Within HSE06, BaAgCrTe<sub>3</sub> [P2<sub>1</sub>/m, no. 11] is found to have a calculated largest eigenvalue gap in the neighborhood of the Fermi level of 0.452 eV, a calculated E<sub>LUMO</sub> − E<sub>HOMO</sub> of 0.452 eV and a maximum site-projected spin moment of 3.508 μB.
A Zn substitutional on Al in ordered In<sub>0.375</sub>Ga<sub>0.375</sub>Al<sub>0.25</sub>P [P222, no. 16] (1 out of 4) was studied in r²SCAN, where its calculated largest eigenvalue gap in the neighborhood of the Fermi level equals 1.595 eV and its calculated E<sub>LUMO</sub> − E<sub>HOMO</sub> equals 0.000 eV.
Within HSE06, neutral antisite As on the P sublattice (next to 1 Al and 3 Ga) in ordered Ga<sub>0.625</sub>Al<sub>0.375</sub>P<sub>0.25</sub>As<sub>0.75</sub> [Pm, no. 6] (32 atoms per supercell) is found to have a calculated largest eigenvalue gap in the neighborhood of the Fermi level of 1.901 eV and a calculated E<sub>LUMO</sub> − E<sub>HOMO</sub> of 1.901 eV.
Within HSE06, a K substitutional on Ba in Ba<sub>3</sub>NiO<sub>4</sub> [R-3c, no. 167] (1 out of 12) (remark: doubtful) is found to have a calculated largest eigenvalue gap in the neighborhood of the Fermi level of 1.858 eV.
A neutral Cd vacancy defect (site 1 of 3) in Mg<sub>2</sub>Cd<sub>3</sub>HgTe<sub>6</sub> [P3m1, no. 156] (36 atoms per supercell) was studied in r²SCAN, where its calculated largest eigenvalue gap in the neighborhood of the Fermi level equals 0.922 eV and its calculated E<sub>LUMO</sub> − E<sub>HOMO</sub> equals 0.000 eV.
Ga substituting for Al (site 2 of 2) in MgAl4O7 [C2/c] (1 in 16) was studied in r²SCAN+D4, where its calculated largest eigenvalue gap in the neighborhood of the Fermi level equals 4.945 eV and its calculated E<sub>LUMO</sub> − E<sub>HOMO</sub> equals 4.945 eV.
Within HSE06, ZnSiO<sub>3</sub> ilmenite is found to have a calculated largest eigenvalue gap in the neighborhood of the Fermi level of 5.955 eV and a calculated E<sub>LUMO</sub> − E<sub>HOMO</sub> of 5.955 eV.
Hf substituting for Sc (site 1 of 4) in Sc4In3AlN8 [R3m] (8.33% Hf) was studied in r²SCAN, where its calculated largest eigenvalue gap in the neighborhood of the Fermi level equals 1.479 eV and its calculated E<sub>LUMO</sub> − E<sub>HOMO</sub> equals 0.000 eV.
A Ce substitutional on Hf in monoclinic HfO<sub>2</sub> [P2<sub>1</sub>/c, no. 14] (1 out of 8) was studied in HSE12s, where its calculated largest eigenvalue gap in the neighborhood of the Fermi level equals 4.702 eV and its calculated E<sub>LUMO</sub> − E<sub>HOMO</sub> equals 4.702 eV. When undoped HfO2 (monoclinic, P21/c) is measured, the band gap is 5.8 eV.
Within HLE17, a Fe substitutional on Cu in 2H delafossite CuAlO<sub>2</sub> (1 out of 8) (remark: doubtful) is found to have a calculated largest eigenvalue gap in the neighborhood of the Fermi level of 0.700 eV.
Within HSE06, an Ag substitutional on Hg (site 2 of 4) in Cd<sub>3</sub>Hg<sub>4</sub>Te<sub>7</sub> [Cm, no. 8] (1 out of 8) is found to have a calculated largest eigenvalue gap in the neighborhood of the Fermi level of 0.451 eV and a calculated E<sub>LUMO</sub> − E<sub>HOMO</sub> of 0.000 eV.
Within LDA, a neutral native Cs interstitial in CsMg<sub>4</sub>PAs<sub>2</sub> [P4/mmm, no. 123] (32 atoms per supercell) is found to have a calculated largest eigenvalue gap in the neighborhood of the Fermi level of 0.884 eV and a calculated E<sub>LUMO</sub> − E<sub>HOMO</sub> of 0.000 eV.
A Br substitutional on Cl in Rb<sub>2</sub>AuCl [R-3m, no. 166] (1 out of 7) was studied in HSE06, where its calculated largest eigenvalue gap in the neighborhood of the Fermi level equals 3.152 eV and its calculated E<sub>LUMO</sub> − E<sub>HOMO</sub> equals 3.152 eV.
Y substituting for Ta in β-TaNO [P21/c] (1 in 8) was studied in DD-PBE0, where its calculated largest eigenvalue gap in the neighborhood of the Fermi level equals 2.486 eV and its calculated E<sub>LUMO</sub> − E<sub>HOMO</sub> equals 2.486 eV. When undoped TaNO (P21/c) is measured, the band gap is 2.4 eV (powder, metal-loaded photocatalyst).
A neutral Zn vacancy defect in MgCdZnSe<sub>3</sub> [P3m1, no. 156] (54 atoms per supercell) was studied in HSE06, where its calculated largest eigenvalue gap in the neighborhood of the Fermi level equals 1.766 eV and its maximum site-projected spin moment equals 0.267 μB.
K2NiF4-type Ba<sub>2</sub>SnO<sub>4</sub> was studied in HSE06, where its calculated largest eigenvalue gap in the neighborhood of the Fermi level equals 4.448 eV and its calculated E<sub>LUMO</sub> − E<sub>HOMO</sub> equals 4.448 eV.
Within HSE06, a neutral native Cd interstitial in Cd<sub>6</sub>S<sub>5</sub>Se [Pmmm, no. 47] (24 atoms per supercell) is found to have a calculated largest eigenvalue gap in the neighborhood of the Fermi level of 0.738 eV and a calculated E<sub>LUMO</sub> − E<sub>HOMO</sub> of 0.000 eV.
A Sb substitutional on Hf (site 1 of 2) in Pb<sub>3</sub>Hf<sub>2</sub>TiO<sub>9</sub> [P3m1, no. 156] (1 out of 4) was studied in DD-r²SCANH, where its calculated largest eigenvalue gap in the neighborhood of the Fermi level equals 2.514 eV, its calculated E<sub>LUMO</sub> − E<sub>HOMO</sub> equals 1.366 eV, its net spin magnetisation per cell equals 1 μB and its maximum site-projected spin moment equals 0.353 μB.
Within r²SCAN+rVV10, a Te substitutional on Se in Hf<sub>2</sub>SnS<sub>5</sub>Se [P3m1, no. 156] (1 out of 4) is found to have a calculated largest eigenvalue gap in the neighborhood of the Fermi level of 0.368 eV and a calculated E<sub>LUMO</sub> − E<sub>HOMO</sub> of 0.368 eV.
Within r²SCAN, a N substitutional on O (next to 2 Ge and 1 Ti) in TiGeO<sub>4</sub> [Pmc2<sub>1</sub>, no. 26] (1 out of 16) (remark: doubtful) is found to have a calculated largest eigenvalue gap in the neighborhood of the Fermi level of 1.550 eV.
Pb<sub>7</sub>SeTe<sub>6</sub> [I4/mmm, no. 139] was studied in SOGGA11-X, where its calculated largest eigenvalue gap in the neighborhood of the Fermi level equals 2.416 eV and its calculated E<sub>LUMO</sub> − E<sub>HOMO</sub> equals 2.416 eV.
A Na substitutional on Sr in Sr<sub>2</sub>PdTeO<sub>6</sub> [C2/m, no. 12] (1 out of 6) was studied in r²SCAN-L, where its calculated largest eigenvalue gap in the neighborhood of the Fermi level equals 1.447 eV and its calculated E<sub>LUMO</sub> − E<sub>HOMO</sub> equals 0.000 eV.
LiH2OCl [Pmma] was studied in DD-RSH-CAM, where its calculated largest eigenvalue gap in the neighborhood of the Fermi level equals 9.139 eV and its calculated E<sub>LUMO</sub> − E<sub>HOMO</sub> equals 9.139 eV.
Within TASK, Bi substituting for Cd in ilmenite CdSnO3 [R-3] (1 in 8) is found to have a calculated largest eigenvalue gap in the neighborhood of the Fermi level of 2.494 eV and a calculated E<sub>LUMO</sub> − E<sub>HOMO</sub> of 0.000 eV. Experiment gives undoped CdSnO3 (ilmenite, R-3) a band gap of 3.07 eV.
Within DSH, a neutral C vacancy defect in MgSnC<sub>2</sub>O<sub>6</sub> [R-3, no. 148] (40 atoms per supercell) is found to have a calculated largest eigenvalue gap in the neighborhood of the Fermi level of 3.253 eV and a calculated E<sub>LUMO</sub> − E<sub>HOMO</sub> of 1.737 eV.
Within r²SCAN+D3(BJ)-ATM, a neutral native N interstitial in NaBa<sub>4</sub>B<sub>3</sub>N<sub>6</sub> [Im-3m, no. 229] (28 atoms per supercell) is found to have a calculated largest eigenvalue gap in the neighborhood of the Fermi level of 1.121 eV and a calculated E<sub>LUMO</sub> − E<sub>HOMO</sub> of 1.073 eV.
C substituting for Si (site 1 of 4) in SiO2 [C2] (25% C) was studied in WC, where its calculated largest eigenvalue gap in the neighborhood of the Fermi level equals 6.161 eV and its calculated E<sub>LUMO</sub> − E<sub>HOMO</sub> equals 6.161 eV. Measurements on undoped SiO2 (amorphous, fused silica) find a band gap of 9.0 eV (298 K).
A Mn substitutional on Sb in tetradymite-type Sb<sub>2</sub>SeTe<sub>2</sub> [R-3m, no. 166] (1 out of 14) was studied in r²SCAN+D3(BJ), where its calculated largest eigenvalue gap in the neighborhood of the Fermi level equals 0.400 eV and its calculated E<sub>LUMO</sub> − E<sub>HOMO</sub> equals 0.000 eV. Experiment gives undoped Sb2SeTe2 (R-3m) a band gap of 0.34 eV (296 K, optical transmission).
Ni<sub>2</sub>P<sub>2</sub>O<sub>7</sub> [C2/m, no. 12] was studied in DD-r²SCANH (remark: not the ground state), where its calculated largest eigenvalue gap in the neighborhood of the Fermi level equals 6.304 eV, its calculated E<sub>LUMO</sub> − E<sub>HOMO</sub> equals 6.304 eV and its maximum site-projected spin moment equals 1.809 μB.
A Pb substitutional on Na in ordered Cs<sub>0.5</sub>K<sub>0.5</sub>NaTe [C2/m, no. 12] (1 out of 8) was studied in DD-r²SCANH (remark: doubtful), where its calculated largest eigenvalue gap in the neighborhood of the Fermi level equals 2.156 eV.
A neutral Se vacancy defect (site 5 of 5) in Mg<sub>2</sub>Cd<sub>4</sub>SSe<sub>5</sub> [Pm, no. 6] (48 atoms per supercell) was studied in r²SCAN0 (remark: doubtful: the step to a band edge, which was taken from another method's bands, may not hold here), where its calculated largest eigenvalue gap in the neighborhood of the Fermi level equals 3.011 eV and its calculated E<sub>LUMO</sub> − E<sub>HOMO</sub> equals 3.011 eV.
As substituting for O (next to 2 Cd and 2 Zn) in CdZn4O5 [Imm2] (1 in 15) was studied in GW (G₀W₀@r²SCAN) (remark: doubtful), where its calculated largest eigenvalue gap in the neighborhood of the Fermi level equals 0.761 eV and its calculated E<sub>LUMO</sub> − E<sub>HOMO</sub> equals 0.761 eV.